First-principles data

Au$_3$Ag$_7$Zn [P3, No. 143], Cu at the Au position, 1 of 9 replaced by BEEF-vdW (remark: doubtful: it includes the strain energy of another functional's geometry) -> substitution energy E$_{sub}$ 0.35 eV
Ta$_6$Zn$_7$ [R$\bar{3}$m, No. 166] by r²SCAN -> cell parameter a 5.016 angstrom, cell length c 27.30 angstrom, density ρ 12.92 g/cm3, mean NN distance 2.592 angstrom, minimum atomic pair distance r$_{min}$ 2.469 angstrom [measured: a = 5.035, c = 27.528 Å (cell quoted from ICSD entry 652935)]